Simulation summary

* Hf3Si5C8 [P3m1, no. 156]: HSE06 calculated direct gap E_g,dir 1.337 eV
* MgHg2S3 (magnesium mercury sulfide) [Cc, no. 9]: SOGGA calculated direct gap E_g,dir 0.600 eV
* Cs2K2BeBi2 intermetallic [R-3m, no. 166]: LDA calculated direct gap E_g,dir 0.311 eV
* ordered In0.5Al0.5P [Pmn2_1, no. 31]: r2SCAN+D3(BJ)+SOC calculated direct gap E_g,dir 1.946 eV; vs experiment: In0.5Al0.5P (zincblende random alloy, F-43m): smallest direct gap = 2.6 eV (film, low-temperature optical absorption)
* RbAu3S2 [P-3m1]: M06-2X calculated direct gap E_g,dir 5.189 eV
* ordered Sn0.5Ge1.5SiN4 [R3m, no. 160]: HSE06 calculated direct gap E_g,dir 3.354 eV
* ordered Mg0.5Cd0.5Te [I-42d, no. 122]: HSE06 calculated direct gap E_g,dir 2.374 eV
* AgHg2InSe4 (silver mercury indium selenide) [I-42m, no. 121]: HSE06 calculated direct gap E_g,dir 0.377 eV, harmonic mean of the directional hole effective masses 0.118 m_e
* Al2BP3 [P3m1, no. 156], ε_biax = -1% in the (0001) plane: DD-PBE0 calculated direct gap E_g,dir 2.013 eV
* AtCl3 [Cmc2_1, no. 36], under +3.6% shear between [100] and [001]: HSE06+D3 (remark: doubtful: it relaxed to a cell whose proportions differ from the given one's by over 8%) calculated direct gap E_g,dir 2.522 eV, strain-induced change in total energy 0.344 meV per atom, shear stress component 0.087 GPa
* yttrium orthovanadate (YVO4) [P4/nbm, no. 125]: r²SCAN calculated direct gap E_g,dir 2.627 eV; vs experiment: YVO4 (zircon, I41/amd): band gap = 3.8 eV (single crystal, optical absorption and reflectance)
* CsK2Bi [Fm-3m]: HSE06 calculated direct gap E_g,dir 0.926 eV
* Ba2SrO3 (barium strontium oxide) [Immm, no. 71], +1.5% axial strain in the [010] direction: HSE06 calculated direct gap E_g,dir 3.675 eV
* ordered Ge0.25Si0.75 [P-4m2, no. 115], under +3% shear between [100] and [001]: SCAN calculated direct gap E_g,dir 0.763 eV
* CuNbO3 [C2/m], -2% biaxial strain in the (001) plane: r2SCANh calculated direct gap E_g,dir 2.138 eV, strain-induced change in total energy 4.068 meV per atom, mean in-plane stress (negative in compression) -2.483 GPa; vs experiment: unstrained CuNbO3 (C2/m): smallest direct gap = 2.09 eV (powder, diffuse reflectance)
* barium gallate (BaGa2O4) [P6_322, no. 182]: r2SCANh+SOC calculated direct gap E_g,dir 4.532 eV